DFT results

B4AlP4As [Imm2] | PBEsol | crystal density: 3.333 g/cm^3 | mean NN distance: 2.016 Å | unit-cell edge length a: 3.270 Å | cell length b: 3.336 Å | lattice parameter c: 24.58 Å | mean bond length between the B site and its 4 nearest neighbours: 1.996 Å
AlCu [P63/mmc] | PBE | crystal density: 4.815 g/cm^3 | mean NN distance: 2.492 Å | unit-cell edge length a: 3.834 Å | mean bond length between the Al site and its 6 nearest neighbours: 2.530 Å [experiment: AlCu (body-centered orthorhombic): density = 5.13 g/cm³]
PdSe (palladium(II) selenide) [P63/mmc] | r2SCAN | crystal density: 8.360 g/cm^3 | mean NN distance: 2.644 Å | unit-cell edge length a: 3.835 Å | lattice parameter c: 5.782 Å | mean bond length between the Se site and its 6 nearest neighbours: 2.644 Å [experiment: PdSe (P42/m): density = 7.8 g/cm³]
rock-salt yttrium monosulfide [Fm-3m] | PBEsol | crystal density: 4.957 g/cm^3 | mean NN distance: 2.726 Å | unit-cell edge length a: 5.452 Å | mean bond length between the Y site and its 6 nearest neighbours: 2.726 Å [experiment: density = 4.95 g/cm³, a = 5.496 Å (cubic)]
rock-salt cadmium sulfide [Fm-3m] | PBE | crystal density: 5.753 g/cm^3 | mean NN distance: 2.752 Å | unit-cell edge length a: 5.505 Å | mean bond length between the Cd site and its 6 nearest neighbours: 2.752 Å [experiment: a = 5.464 Å (powder); CdS (greenockite, P63mc): density = 4.9 g/cm³ (298 K, specific gravity)]
LiInPI [R3m] | PBEsol | crystal density: 4.763 g/cm^3 | mean NN distance: 2.699 Å | unit-cell edge length a: 4.058 Å | lattice parameter c: 20.51 Å | mean bond length between the Li site and its 6 nearest neighbours: 2.894 Å
SiC (silicon carbide) [Imm2] | PBEsol | crystal density: 3.149 g/cm^3 | mean NN distance: 1.804 Å | unit-cell edge length a: 2.882 Å | cell length b: 3.099 Å | lattice parameter c: 14.20 Å | mean bond length between the C site and its 4 nearest neighbours: 1.814 Å [experiment: SiC (phase not stated): density = 3.2 g/cm³ (fibre)]
Ti4Pt3CoSi8 [Pm] | PBE | crystal density: 7.205 g/cm^3 | mean NN distance: 2.433 Å | unit-cell edge length a: 5.793 Å | cell length b: 3.610 Å | lattice parameter c: 11.71 Å | β angle of the conventional unit cell: 93.79 deg
Ag2As2SnS6 [P-3] | PBE | crystal density: 4.171 g/cm^3 | mean NN distance: 2.366 Å | unit-cell edge length a: 6.482 Å | lattice parameter c: 7.403 Å | mean bond length between the Ag site and its 7 nearest neighbours: 3.132 Å
RuPd2NiSi8 [Cm] | PBE | crystal density: 5.437 g/cm^3 | mean NN distance: 2.407 Å | unit-cell edge length a: 13.27 Å | cell length b: 3.962 Å | lattice parameter c: 7.023 Å | β angle of the conventional unit cell: 98.94 deg
zinc-blende ZnS [F-43m] | PBEsol | crystal density: 4.211 g/cm^3 | mean NN distance: 2.320 Å | unit-cell edge length a: 5.357 Å | minimum distance from Zn to any other atom: 2.320 Å [experiment: density = 4.1 g/cm³ (β (cubic), theoretical density), a = 5.41 Å (cubic, 300 K)]
In (indium) [Im-3m] | PBE | crystal density: 6.866 g/cm^3 | mean NN distance: 3.304 Å | unit-cell edge length a: 3.815 Å | mean bond length between the In site and its 8 nearest neighbours: 3.304 Å [experiment: In (face-centred tetragonal, I4/mmm): density = 7.31 g/cm³ (293 K)]
Y3Sc2BN6 [P2/m] | r2SCAN | crystal density: 4.927 g/cm^3 | mean NN distance: 2.150 Å | unit-cell edge length a: 5.876 Å | cell length b: 3.178 Å | lattice parameter c: 8.158 Å | β angle of the conventional unit cell: 92.74 deg
CuAu-ordered In0.5Ga0.5Sb | PBEsol | crystal density: 5.635 g/cm^3 | mean NN distance: 2.706 Å | unit-cell edge length a: 4.466 Å | lattice parameter c: 6.324 Å | minimum distance from Ga to any other atom: 2.674 Å
HfSiC2 [R3m] | PBEsol | crystal density: 7.339 g/cm^3 | mean NN distance: 1.965 Å | unit-cell edge length a: 3.288 Å | lattice parameter c: 16.72 Å | mean bond length between the Hf site and its 4 nearest neighbours: 2.128 Å
zinc-blende ZnSe [F-43m] | PBEsol | crystal density: 5.348 g/cm^3 | mean NN distance: 2.442 Å | unit-cell edge length a: 5.639 Å | mean bond length between the Se site and its 4 nearest neighbours: 2.442 Å [experiment: density = 5.26 g/cm³ (cubic), a = 5.671 Å (cubic)]